[PBE] W2ZnCdO8 (P2): calculated band gap = 2.92 eV
[PBE] ordered Ga0.25Sc0.75N (Pmm2): lattice constant a = 3.627 Å, lattice constant b = 4.520 Å, lattice constant c = 6.373 Å, density = 4.141 g/cm³, mean distance to the nearest neighbour = 2.081 Å, shortest distance from Sc to its first shell of neighbours = 2.073 Å
[PBE] InGa2AsBi2 (Cm): density of states within about 0.2 eV of the Fermi level = 0.099 states/eV per atom
[PBE] ordered Sc0.5Al0.5N (R-3m), -1% (10-10) biaxial strain (remark: doubtful: it includes the strain energy of another functional's geometry): energy relative to the unstrained cell = 9.144 meV/atom
[LDA (VWN)] bulk Janus 3R-MoSSe: calculated band gap = 0.61 eV; vs experiment: MoSSe (P3m1): band gap 1.96 eV (film, 1 layer, 13 K, scanning tunnelling spectroscopy)
[HSE06@PBE] PbSrPI (Pmm2), constrained to the SrPbAsI lattice: calculated smallest direct gap = 1.636 eV
[PBEsol] SnPdPtSi (Pmc2_1), -0.5% (010) biaxial strain: lattice constant a = 3.685 Å, lattice constant b = 6.462 Å, lattice constant c = 5.743 Å, density = 10.89 g/cm³, mean distance to the nearest neighbour = 2.457 Å, shortest distance from Pt to its first shell of neighbours = 2.473 Å
[r2SCAN+rVV10] iron monosulfide (P4/nmm): density of states within about 0.2 eV of the Fermi level = 0.471 states/eV per atom, mean Fermi velocity = 3.435 10⁵ m/s
[PET-OMat-S (machine-learned potential)] RuNi3Si8 (Cmmm): bulk modulus = 158 GPa
[PBEsol] vacancy-ordered double perovskite cesium chlorostannate, [001] axis strained uniaxially by +2.4% (remark: without LO-TO splitting): top optical phonon = 294 cm-1; vs experiment: unstrained Cs2SnCl6 (vacancy-ordered double perovskite, Fm-3m): highest zone-centre phonon 308 cm⁻¹ (powder, Raman spectroscopy)
[PBE0@PBE] CdBaAsF (P4/nmm): calculated band gap = 2.36 eV
[SevenNet-l3i5+D3(BJ) (machine-learned potential)] NiPtTi2Ge2 (P-4m2): energy of formation = -0.81 eV/atom
[HSE06] AlY3N4 (R-3m), constrained to the Y3ScN4 lattice: calculated smallest direct gap = 2.283 eV
[PBEsol] Ti2ZrHfGe4Si4 (C222), [010] axis strained uniaxially by -0.75%: density of states within about 0.4 eV of the Fermi level = 0.345 states/eV per atom, energy relative to the unstrained cell = 1.041 meV/atom, uniaxial stress, positive in tension = -2.505 GPa
[GW (G₀W₀@PBE)] rock-salt CsH (Fm-3m): calculated smallest direct gap = 4.221 eV; vs experiment: band gap 4.4 eV (at zero pressure)
[PBE] Ti4C3N (Pm-3m): volume = 10.0 Å³/atom
[PET-OMAD-S (machine-learned potential)] Pb6SnS7 (R-3): bulk modulus = 53 GPa
[r²SCAN] Zn5CdMg2O8 (Cm), +0.5% (001) biaxial strain: calculated band gap = 1.33 eV
[PBE] MoMnP2 (P-3m1): net moment = 0.40 μB/atom
[vdW-DF-cx] Ni3Mn3Fe2 (P-4m2), constrained to the Fe2Pt3Ni3 lattice: net moment = 2.10 μB/atom
[PBE] GaAl2In3Cu6O12 (P-31m), +1% (0001) biaxial strain: energy relative to the unstrained cell = 0.994 meV/atom
[PBE] NbHg (Pmma) (remark: doubtful: it includes the strain energy of another functional's geometry): energy of formation = 0.27 eV/atom
[PBEsol] lithium hydrogen fluoride (R-3m): energy of formation = -2.38 eV/atom; vs experiment: formation enthalpy -942.5 kJ/mol (298.15 K, National Bureau of Standards evaluation of thermochemical data)
[PBEsol] Ag2H2OTe (Pm): energy of formation = -0.18 eV/atom